DFT results

Compound; Space group; System; observed; Method; Remark; Formation energy per atom [eV atom⁻¹]
Na3Li3P2; Pmmm; -; -; MACE-MPA-0 (machine-learned potential); -; -0.36
Re6PbGeC2; P4/mmm; -; -; RPBE; doubtful: it includes the strain energy of another functional's geometry; 0.67
cubic Heusler Mn3Ge; Fm-3m; -; -; PET-OMat-S (machine-learned potential); -; -0.16
MgSi2; P-3m1; -; -; MACE-MPA-0 (machine-learned potential); -; 0.10
SnPbGe2; Pmm2; -; -; DFT (LDA); -; 0.22
Cr2AlBi; P2_1; -; -; DFT (LDA); -; 0.52
HfCo3P2; P6/mmm; -; -; MACE-MPA-0 (machine-learned potential); -; -0.74
4H-silicon carbide; P6_3mc; P63mc before relaxation; formation enthalpy = -66.6 kJ/mol, or -0.345 eV/atom (4H); LAK; doubtful: it includes the strain energy of another functional's geometry; -0.30
Ti2Nb3VN6; Cm; -; -; DFT-PBE; -; -1.22
OsCrO4; C2/m; -; -; PBE+U; -; -1.81
CaCdAsCl; P-6m2; -; -; PET-OMAD-S (machine-learned potential); -; -1.08
La4Mn3RuSi4; Pmm2; -; -; DFT-PBE; doubtful: it includes the strain energy of another functional's geometry; -0.55
Zn3PBi; Pmm2; -; -; DFT-PBEsol; -; 0.09
TlGaSeTe; Fmmm; -; -; PET-OMat-S (machine-learned potential); -; -0.47
Zr2CS2; I4/mmm; -; -; r2SCAN+D3(BJ); -; -1.08
In2GaSe3; Immm; -; -; DFT (r2SCAN); -; -0.49
EuZnS2; Pnma; -; -; PBE+U; -; -1.64
Ca3Co2Si4O14; Cm; -; -; PBE+U; -; -2.91
KY3S3TeSe; P-6; -; -; SevenNet-0 (machine-learned potential); -; -1.37
VPt2Si2Ge; Fmmm; -; -; DFT-PBE; -; -0.20
HfTiO4 (hafnium titanate); Pmmn; -; HfTiO4 (orthorhombic alpha-PbO2 type, disordered, Pbcn): formation enthalpy = -2034 kJ/mol (powder, 298 K, oxide-melt solution calorimetry with tabulated oxide enthalpies); DFT (LDA); doubtful: it includes the strain energy of another functional's geometry; -3.51
FeCoNi; I4mm; -; -; DFT-PBEsol; -; 0.01
Ga7AlP8; P3m1; -; -; DFT-PBE; -; -0.48
LiTlCl3; Fm-3m; -; -; DFT-PBEsol; -; -0.90
TiVGe2; Cmmm; -; -; PW91; doubtful: it includes the strain energy of another functional's geometry; -0.25
KLaHfPbO6; F-43m; -; -; DFT-PBEsol; -; -2.36
Sn5S3Te2; I4/mmm; -; -; DFT-PBE; -; -0.31
Nb2O5; Pmm2; -; Nb2O5 (high-temperature form, P2/m): formation enthalpy = -454 kcal/mol (298 K); DFT-PBE; -; -2.54
CuMgHBr2; P2/m; -; -; DFT-PBEsol; -; -0.52
KScO2; R-3m; -; -; SevenNet-0 (machine-learned potential); -; -2.80
WV3Se2Te6; P3m1; -; -; rev-vdW-DF2; -; -0.32
LaTiO2S; P4/mmm; -; -; PW91; doubtful: it includes the strain energy of another functional's geometry; -2.59